tetragonal LiNiBr4 (I-4, No. 82) | r2SCAN (remark: not the ground state) | volume: 30.5 A^3/atom
omega-Nb (P6/mmm, No. 191), +1.5% uniaxial strain along [1-100] | PBEsol | volume: 17.9 A^3/atom; vs lab value: unstrained Nb (Im-3m): volume 18.56 Å³/atom (diffraction)